[DFT (LDA)] La2ZnAl3 [R-3m]: theoretical Eg = 0.00 eV
[PET-MAD-S 1.6 (machine-learned potential)] Ba4AsSbBr2 [P2/m]: θD^el = 171.8 K
[optB88-vdW] SnAlSe [P4/nmm]: volume = 25.0 Å³ per atom
[DFT-r2SCAN] BaSnS2 [Pm]: E_f = -1.50 eV/atom
[HISS] Ga3AsSb2 [I-4m2]: theoretical smallest direct gap = 0.939 eV
[DFT-r2SCAN] NiNb2O6 [C2/m]: E_f = -2.46 eV/atom
[DFT-r2SCAN] BaSn2O3 [C2/c] (remark: without LO-TO splitting): highest-frequency Γ mode without LO–TO splitting = 636 cm-1
[PBEsol on HSE06 bands + spin-orbit coupling] 3R-InSe, -0.8% [11-20] uniaxial strain: 300 K electron mobility averaged over x, y and z = 1017 cm²/Vs, μe along the stress axis at 300 K = 848.5 cm²/Vs, electron mobility μe at 300 K averaged over directions normal to the stress axis = 1101 cm²/Vs, directionally averaged hole mobility at 300 K = 118.8 cm²/Vs, longitudinal hole mobility μh (along the stress, T = 300 K) = 36.32 cm²/Vs, average hole mobility perpendicular to the stress at 300 K = 160.1 cm²/Vs; vs expt.: InSe (R3m): electron mobility = 1390 cm²/(V s) (3.2e+14 carriers per cm³, in the basal plane, 295 K, Hall mobility, Hall effect); unstrained InSe (phase not stated): hole mobility = 5 cm²/(V s)
[PET-OMAD-S (machine-learned potential)] scheelite-type LaAsO4: volume = 13.6 Å³ per atom
[PET-OMat-S (machine-learned potential)] Si4C3Ge [I-42m], +1% [110] uniaxial strain: energy difference ΔE with respect to the unstrained lattice = 1.123 meV/atom, uniaxial stress (tension positive) = 2.887 GPa
[EAM (force field)] Ta2TiMo9 [Immm]: incompressibility = 239 GPa
[GFN1-xTB (tight binding)] ordered Sn0.25Ge0.75 [P-4m2]: volume = 26.1 Å³ per atom
[DFT-r2SCAN] orthorhombic PtSi [Pnma], +2% uniaxial strain along [001], other dimensions held (remark: without LO-TO splitting): highest-frequency Γ mode without LO–TO splitting = 400 cm-1
[DFT-HSE06] V2AlC [R3m] (remark: doubtful: it includes the strain energy of another functional's geometry): E_f = -0.63 eV/atom; vs expt.: V2AlC (P63/mmc): formation enthalpy = -188.3 kJ/mol (298 K, from measured equilibrium temperature)
[MS1] Y2CS [R3m]: volume = 19.3 Å³ per atom
[DFT-PBEsol] GeSi5 [Imm2], at 2 GPa: volume = 20.0 Å³ per atom